Cs3Bi5Cu2S10 (Pnnm): calculated and measured properties

Volume
- calculated, r2SCAN+rVV10: 27.34 Å³/atom
- expt.: 27.72 Å³/atom (diffraction)